First-principles data

Crystal; Symmetry; Case; Functional; Remark; Result; experiment
TiBiFe2O6; R3; -1% biaxial strain in the (0001) plane; PBEsol; -; "lattice parameter along the a axis 5.217 Å; cell length c 14.24 Å; mass per unit volume 6.894 g/cm^3; mean nearest-neighbor separation 1.977 Å; min. Fe–1NN distance 1.943 Å; longest Fe bond length in the first coordination shell 2.134 Å"; -
ordered In0.4Al0.6P0.6As0.4; R3m; +2.4% (0001) biaxial strain; PBEsol; -; "direction-averaged hole mass m_h (harmonic mean) 0.292 m_0; E_strained − E_unstrained 12.33 meV per atom; mean in-plane stress (negative in compression) 3.434 GPa"; -
AgInTe2; P-4m2; +2.4% shear strain between [001] and [110]; PBEsol+D3; -; "E_strained − E_unstrained 0.948 meV per atom; shearing stress (τ) 0.393 GPa"; -
ordered W0.75Mo0.25Se2; P-6m2; -0.5% (0001) biaxial strain; GFN1-xTB (tight binding); -; volume per atom 19 A^3/atom; -
cubic perovskite PbSnO3; -; at a pressure of 2 GPa; PBEsol; -; "lattice parameter along the a axis 4.051 Å; mass per unit volume 9.343 g/cm^3; mean nearest-neighbor separation 2.193 Å; min. Sn–1NN distance 2.025 Å; longest Sn bond length in the first coordination shell 2.025 Å; relative volume variation -1.163 %"; PbSnO3 (phase not stated) at ambient pressure: density 8.1 g/cm³
AlBN2; P-4m2; -3.6% biaxial strain in (001), no Poisson relaxation; LDA; -; "mean nearest-neighbor separation 1.639 Å; min. Al–1NN distance 1.797 Å; longest Al bond length in the first coordination shell 1.797 Å"; -
rutile MnF2; P42/mnm; constrained to the FeF2 lattice; PBE; -; calculated E_g (direct) 2.139 eV; unstrained MnF2 (rutile, P42/mnm): band gap 9.0 eV
TaSSe; P2/m; -; PBE+D3(BJ); -; "average DOS within approximately ±0.4 eV of the Fermi level 0.448 states/eV per atom; energy relative to the R3m ordering -4.145 meV per atom"; -
KLaTe2; R-3m; ε_[1-100] = +1%, uniaxial; PBE; -; volume per atom 40 A^3/atom; unstrained KLaTe2 (R-3m): volume 38.36 Å³/atom (diffraction)
ordered SrZr0.5Ti0.5O3; Fm-3m; -; PBEsol; -; formation energy from the elements -3.3 eV per atom; -
ZnIn2Se4; Aem2; -; PBEsol; -; calculated E_g (direct) 0.857 eV; ZnIn2Se4 (alloy, I-42m): smallest direct gap 1.82 eV
AuScSe2; P3m1; -1.2% (11-20) biaxial strain; PBEsol; without LO-TO splitting; highest Γ-point phonon frequency 269 cm-1; -
ordered Zr0.5Ti0.5O2; P21; -; LDA; -; calculated E_g (direct) 2.589 eV; Zr0.5Ti0.5O2 (alloy, Pbcn): band gap 3.65 eV (diffuse reflectance at room temperature)
WRu; P4/mmm; -; PBE; -; volume per atom 15 A^3/atom; -
Rb2KFe2F7; I4/mmm; -; r²SCAN; -; net magnetization 0.0 μB per atom; -
MnGeN2; P3m1; +2% (0001) biaxial strain; HSEsol; not the ground state; calculated energy band gap 0.0 eV; unstrained MnGeN2 (Pna21): band gap 2.5 eV (powder, diffuse reflectance)